Computed values

Formula; Space group; System; Functional; Calculated E_gap [eV]; measured
ordered Ta0.5Nb0.5C; Pmm2, #25; -; LAK; 0.00; -
HgPbMg2Se4; P3m1, #156; 2:2 superlattice; HSE06@PBE; 1.22; -
MoN (molybdenum mononitride); P63/mmc, #194; -; BLYP; 0.00; MoN (phase not stated): band gap 0 eV (a metal, no gap)
Cd2AsBr; -; nanosheet; PBE+D3(BJ); 0.00; -
TiNbCu2Al4; P-4m2; -; LAK; 0.00; -
Sn4SSe2Te; Pmmm, #47; -; PBEsol; 0.00; -
GaAl2PAs2; Imm2; -; PBE0@PBE; 2.79; -
ordered W0.5Mo0.5Se2; P-6m2, #187; -; rev-vdW-DF2; 0.90; W0.5Mo0.5Se2 (monolayer, P63/mmc): optical gap 1.57 eV (monolayer, 300 K, photoluminescence)
WS2 (tungsten disulfide); -; nanosheet, 2L, parallel orientation, S eclipsing S; LDA; 1.75; -
Fe2TeSeS2; Pm, #6; 2:2 superlattice; GW (G₀W₀@PBEsol); 0.66; -
CdZnSeTe; P3m1; -; RPBE; 0.93; -
SnMgSiGeN4; Cm; 1 + 1 superlattice; r²SCAN; 1.33; -
Ga3PAsSb; Cm, #8; -; PBE; 0.39; -
ordered SnS0.5Te0.5; Pm, #6; -; HSE06; 0.57; -
ordered InSe0.5S0.5; -; nanosheet, 180°-twisted bilayer, Se-on-S stacking; HSE06; 2.17; -
In2AlGaAs2P2; Pmm2, #25; 2:2 superlattice; TASK; 1.80; -